First-principles data

- P-AuBr, 2D slab, thickness of 3 layers: PET-OMAD-S+D3(BJ) (machine-learned potential) energy of cleavage 0.5 J/m^2
- Cu-Al-Sn compound Cu<sub>2</sub>AlSn (space group No. 187): PBE (remark: doubtful) density of electronic states g(E) within roughly 0.4 eV on either side of the Fermi level 0.329 states/eV per atom
- 3C-SiC (space group No. 216): HSE06@PBE calculated VBM–CBM gap 2.3 eV [experiment: band gap 2.42 eV (2 K)]
- cubic CdS (space group No. 216): HSE06@PBE calculated VBM–CBM gap 1.9 eV [experiment: band gap 2.4 eV (zincblende, 300 K, direct)]